Calculated properties

C₆H₃I₃ [C2/c, #15]
functional: LDA
hole mass (harmonic mean over directions): 2.113 m_e

Ta₄TiV₃Fe₄ [P2/m, #10]
functional: OFR2
formation energy: -0.2 eV/atom

Pb2CPNIBr [Pm]
functional: HLE17
hole mass (harmonic mean over directions): 0.982 m_e

C6H6Cl2N2O [P-1]
functional: r2SCAN+D3(BJ)-ATM
volume: 11 Å³/atom

Ba2TlPCl2 [P-6m2], +1.5% biaxial strain in the (0001) plane
functional: r2SCAN
strain normal to the (0001) plane: -0.971 %

BiOF [R-3m, #166]
functional: r2SCAN-L
calculated band gap: 3.2 eV
experiment: BiOF (P4/nmm): band gap 3.4 eV

SnGe₁₂Si [R3m, #160], at 2 GPa
functional: HSE06
calculated smallest direct gap: 0.301 eV

Lu2O [P-3m1]
functional: SCAN+rVV10
formation energy: -2.0 eV/atom

MgGa₂Te₄ [Ama2, #40]
functional: PBEsol
bulk modulus: 29 GPa

BiTaS₄ [P2/m, #10]
functional: LDA
formation energy: -0.7 eV/atom

ErZrCo₂ [P4/mmm, #123]
functional: PBEsol
density: 9.510 g/cm³
mean distance to the nearest neighbour: 2.725 Å
lattice constant a: 3.179 Å
lattice constant c: 6.503 Å
mean distance from the Er site to its 14 nearest neighbours: 3.020 Å

LiS [P6₃/mmc, #194]
functional: MS1
calculated smallest direct gap: 1.807 eV

MgMn₇S₄Se₄ [P3m1, #156]
functional: PET-OMat-S (machine-learned potential)
remark: not the ground state
elastic constant C44: 14.98 GPa
Poisson's ratio (Hill average): 0.351
longitudinal speed of sound in a polycrystal: 4.500 km/s
transverse speed of sound in a polycrystal: 2.155 km/s
elastic Debye temperature: 249.0 K

LaLiCdAs₂ [P3m1, #156]
functional: PBEsol
bulk modulus: 62 GPa

MoNi3Si5 [P3m1]
functional: PET-OMat-S (machine-learned potential)
elastic constant C44: 53.51 GPa
Poisson's ratio (Hill average): 0.358
longitudinal speed of sound in a polycrystal: 6.326 km/s
transverse speed of sound in a polycrystal: 2.975 km/s
elastic Debye temperature: 416.8 K

NiWO₄ [P2/c, #13]
functional: r2SCAN
density: 7.968 g/cm³
mean distance to the nearest neighbour: 1.883 Å
lattice constant a: 4.586 Å
lattice constant b: 5.663 Å
lattice constant c: 4.920 Å
β of the conventional cell: 90.06 °
experiment: a = 4.599, b = 5.664, c = 4.91 Å (powder X-ray diffraction, on the paper's own axes)

PdIn [Pm-3m]
functional: HSE06
volume: 17 Å³/atom

ordered In₀.₈Al₀.₁Ga₀.₁P₀.₆Sb₀.₄ [C2, #5], +4.5% shear strain between [100] and [010]
functional: HSE06
calculated band gap: 0.6 eV

Ga₃PAs₂ [P-3m1, #164], on the lattice of In3PAs2
functional: HSE06
density of states within about 0.2 eV of the Fermi level: 0.490 states/eV per atom

VW₃S₂Se₆ [P-6m2, #187]
functional: rev-vdW-DF2
net magnetic moment: 0.1 μB/atom

La2Ni4RhB4 [Fmmm]
functional: r2SCAN
volume: 13 Å³/atom

C3S8 [P-1], at 1 GPa
functional: r2SCAN+D3(BJ)
hole mass (harmonic mean over directions): 1.159 m_e

CH₄N₂S [P4/nmm, #129]
functional: RS-DDH
calculated band gap: 6.5 eV

InO [Immm, #71]
functional: PBEsol
calculated band gap: 0.5 eV